Crystal & Symmetry & Case & Theory & Remark & Result & expt. \\
\hline
AlNa$_2$I$_3$ & Immm & - & PET-MAD-S 1.6 (machine-learned potential) & - & incompressibility 18 GPa & - \\
sodium oxide & Pnma & - & LDA & doubtful: it includes the strain energy of another functional's geometry & formation energy from the elements -1.3 eV per atom & Na2O (Fm-3m): formation enthalpy = -414.22 kJ/mol (298.15 K) \\
Bi2Ti4O11 & C2/m & +1% uniaxial strain along [010] & PET-OMAD-S (machine-learned potential) & without LO-TO splitting & ω$_{max}$(Γ) 861 cm-1 & - \\
CdZn2SSe2 & Cm & - & PET-MAD-S 1.6 (machine-learned potential) & without LO-TO splitting & ω$_{max}$(Γ) 293 cm-1 & - \\
ordered CGe$_{0.5}$Si$_{2.5}$ & P3m1 & - & r2SCAN & - & volume per atom 15 Å³/atom & - \\
ordered Sn$_{0.5}$Ge$_{1.5}$C & P3m1 & at 2.5 GPa & r2SCAN & - & average DOS within approximately ±0.2 eV of the Fermi level 0.123 states/eV per atom & - \\
HfSi2GeO8 & Cmm2 & - & GW (G₀W₀@r2SCAN) & - & calculated band gap 5.3 eV & - \\
HfSiO4 & I41/amd & -1% uniaxial strain along [110] & r2SCAN & without LO-TO splitting & ω$_{max}$(Γ) 1029 cm-1 & unstrained HfSiO4 (I41/amd): highest zone-centre phonon = 1022 cm⁻¹ (powder, Raman spectroscopy) \\
SnNiTe$_2$ & R-3m & - & MACE-MPA-0 (machine-learned potential) & - & formation energy from the elements -0.1 eV per atom & - \\
Ag$_2$TeF$_6$ & R-3 & - & r2SCAN+D3(BJ) & - & calculated band gap 3.1 eV & - \\
AlB$_2$PAs$_2$ & Imm2 & - & PBEsol & doubtful & static dielectric constant ε$_0$ 11 & - \\
Nb$_2$SO$_3$ & Pm & - & r2SCAN+D3(BJ) & - & formation energy from the elements -2.1 eV per atom & - \\
Sc5YN6 & P2/m & - & r2SCAN & - & mean bond length between the Y site and its 6 nearest neighbours 2.346 angstrom & - \\
Na2MnI5Br & I4mm & - & PBEsol & without LO-TO splitting & ω$_{max}$(Γ) 253 cm-1 & - \\
ordered Mo$_{0.75}$W$_{0.25}$O$_3$ & Pm & - & r2SCAN & - & Γ-point frequency of the computational cell's topmost phonon branch 1031 cm-1 & - \\
Li8SF6 & R-3 & - & r2SCAN & - & volume per atom 11 Å³/atom & - \\